DFT results

Task: estimate the PBE result for GaAlSb2 (P3m1) (remark: doubtful: the gap is so narrow that the bands may be inverted).
Answer: effective mass of electrons 0.02 m_e

Q: What does MACE-MPA-0 (machine-learned potential) give for C2 Mo3 N2 Nb1 (P3m1, trigonal) (+1.6% strain applied along the [112̄0] axis)?
A: The strain energy is 3.392 meV/atom and the uniaxial stress (tension positive) is 6.423 GPa.

Q: What does PBE give for WC-type NbN (P6̄m2, hexagonal)?
A: The mean atomic volume is 11.0 Å³/atom.
Measurements on it find a volume of 10.44 Å³/atom (diffraction).

Task: estimate the optB88-vdW result for Pt2BeSi (Fm-3m) (on the lattice of Pt2BeGa).
Answer: DOS within ~0.2 eV of E_F 0.460 states/eV per atom and mean Fermi velocity ⟨v_F⟩ 6.983 10⁵ m/s